Calculated properties

BaSrTi2O6 (Amm2)
functional: rigid-ion Morse (force field)
remark: doubtful
energy relative to the Imm2 order: -5.666 meV/atom

beta-MnO2 (P4_2/mnm), -1.2% equibiaxial strain in (001)
functional: DFT-PBEsol
volume: 8.9 Å³ per atom
measured: unstrained MnO2 (P42/mnm): volume = 9.25 Å³/atom (diffraction)

Ga4P2AsSb (R3m)
functional: revPBE+D3(BJ)
remark: doubtful: it includes the strain energy of another functional's geometry
energy of formation: -0.21 eV per atom

Sc6GaAlN8 (P3m1)
functional: MACE-MPA-0 (machine-learned potential)
remark: doubtful
elastic constant C44: 118.0 GPa
Poisson's ratio (Hill average): 0.301
longitudinal speed of sound in a polycrystal: 8.067 km/s
transverse speed of sound in a polycrystal: 4.304 km/s
elastic Debye temperature: 612.0 K

NbW3 (Ama2)
functional: r2SCAN+rVV10
energy of formation: 0.09 eV per atom

CdZn2O3 (Cm)
functional: SCAN
theoretical smallest direct gap: 0.461 eV

half-Heusler TaFeSb (F-43m)
functional: DFT (LDA)
bulk modulus: 203 GPa

K5NaSe3 (P-62m)
functional: DFT-r2SCAN
energy of formation: -1.12 eV per atom

SiGe (P3m1), strained +1.5% in shear between [1-100] and [0001]
functional: DFT-PBEsol
remark: doubtful: the gap is so narrow that the bands may be inverted
mean electron mass: 0.23 electron masses

Zn2NiO3 (P-3m1)
functional: PET-OMat-S (machine-learned potential)
elastic constant C44: 58.91 GPa
highest zone-centre vibration of the computed cell: 505.4 cm⁻¹
Poisson's ratio (Hill average): 0.330
longitudinal speed of sound in a polycrystal: 6.285 km/s
transverse speed of sound in a polycrystal: 3.167 km/s
elastic Debye temperature: 492.0 K

D022 VAl3
functional: DFT-PBEsol
density: 3.797 g/cm³
mean distance to the nearest neighbour: 2.644 Å
lattice constant a: 3.739 Å
lattice constant c: 8.249 Å
mean distance from the V site to its 12 nearest neighbours: 2.737 Å
measured: a = 3.78, c = 8.33 Å (D0_22)

YNbPtZn (Pm), -1% equibiaxial strain in (001)
functional: DFT-PBE
longest distance from Nb to its first shell of neighbours: 3.377 Å
strain normal to the (001) plane: 1.174 %